Calculated properties

Calculations on tetragonal Fe (#139) with LDA (remark: doubtful) yield a net moment of 0.00 μB/atom. When Fe (bct, I4/mmm) is measured, the saturation moment per atom is 2.2 μB (40 K, 0.8 nm film on MgO(001), Au capped, polarised neutron reflection).

Calculations on trigonal FeCoNi (#156) (ε_[0001] = +1%, uniaxial) with PBEsol yield a net moment of 1.55 μB/atom. In the lab, unstrained Fe0.333Co0.333Ni0.333 (alloy, Fm-3m) shows a saturation moment per atom of 1.702 μB (5 K, SQUID magnetometry).

Calculations on rhombohedral NaMn3O6F (#148) with PBE+U yield a net moment of 0.82 μB/atom.

With LDA, we obtain for trigonal MoTiS3Te (#156) a net moment of 0.05 μB/atom.

With HSEsol, we obtain for tetragonal VNbO4 (#119) (spins antiparallel between neighbouring (110) planes) a net moment of 0.00 μB/atom.

With PBEsol, we obtain for C14 Laves phase TiFe2 (#194) a net moment of 0.38 μB/atom.

With PBEsol, we obtain for Cs2TlNiF6 (Fm-3m) a net moment of 0.11 μB/atom.

Calculations on K3NaMnCl6 (R-3c) (spins alternating (0001) planes) with PBE+U yield a net moment of 0.00 μB/atom.

With r2SCAN, we obtain for Ru2Co (P63/mmc) (remark: doubtful) a net moment of 0.51 μB/atom.

With r2SCAN, we obtain for tetragonal Ba2RuSnO6 (#123) a net moment of 0.23 μB/atom.

Calculations on an isolated sheet of VPt2Se6 with vdW-DF-cx yield a net moment of 0.13 μB/atom.

Calculations on orthorhombic Fe3RhCo2 (#51) (ε_[001] = +0.8%, uniaxial) with PBE yield a net moment of 2.19 μB/atom.

Calculations on Cr3FeSi4 (R3) with LAK (remark: doubtful) yield a net moment of 0.74 μB/atom.

With SCAN, we obtain for tetragonal Mn3Cu3ZnAl5 (#99) a net moment of 0.69 μB/atom.

Calculations on full-Heusler MnRh2Sn with PBE yield a net moment of 1.19 μB/atom. In experiments on it, the saturation moment per atom is 0.775 μB (L2_1).

Calculations on an isolated sheet of CeLaTe6 (biaxial in-plane strain ε = -0.5%) with PBEsol (remark: doubtful) yield a net moment of 0.08 μB/atom.

With PBE, we obtain for trigonal Mn2ZnTe3 (#164) (ε_[0001] = -1.5%, uniaxial) a net moment of 1.38 μB/atom.

With PBEsol, we obtain for L10 CoPd (biaxial ε∥ = +2%, (001) plane) a net moment of 1.13 μB/atom. Experiment gives unstrained CoPd (Fm-3m) a saturation moment per atom of 1.16 μB (extrapolated to 0 K and infinite field, magnetic induction).

With r2SCAN, we obtain for Ti3CrMo2N6 (P-6) a net moment of 0.08 μB/atom.

Calculations on orthorhombic MnFe2B2O6 (#58) with r2SCAN yield a net moment of 0.00 μB/atom.

Calculations on PdNi2 (P63/mmc) (at 2.5 GPa) with PBEsol yield a net moment of 0.50 μB/atom.

With PBEsol, we obtain for orthorhombic Ti2TaVO8 (#25) ([100], [001] shear strain component = +1.5%) a net moment of 0.13 μB/atom.

With PBE, we obtain for La2MnAl8 (P4/mmm) a net moment of 0.14 μB/atom.

Calculations on hexagonal In2MnFeO6 (#187) ((0001) plane strained biaxially by +3%, remaining dimensions unchanged) with PBEsol yield a net moment of 0.86 μB/atom.